First-principles data

* CuRhZrSi2 (space group No. 119), (100) facet, t_film = 3.7 Å: HISS calculated energy band gap 0.00 eV
* RuSrGe3 (space group No. 194), (11-20) facet, t_film = 9.2 Å: r2SCAN surface energy 1.05 J/m2
* Cu3Sn (space group I4/mmm), (100) surface, 7.7 Å film: r2SCAN+SOC calculated energy band gap 0.00 eV; vs experiment: bulk Cu3Sn (Cmcm): band gap = 0 eV (metallic, no gap)
* VPt3S2Se6 (space group Pm), sheet, 1 layer: r2SCAN+D3(BJ) magnetization M 0.08 μ_B/atom
* BiY2O2 (space group No. 139), Mg_Y defect, 1-in-10 replacement: PBEsol DOS within ~0.4 eV of E_F 0.135 states/eV per atom
* Bi2SSeI2, Te_I defect (site 2 of 2) in a sheet, 1-in-12 replacement: HISS calculated largest spacing between adjacent energy levels near the Fermi level 1.570 eV, net spin magnetization integrated over the cell 1 μB, largest on-site spin moment 0.473 μB
* PdCoFe10 (space group No. 12): r2SCAN volume per atom 12.1 A^3/atom
* VTiO4 (space group No. 51): HSE06 largest on-site spin moment 0.874 μB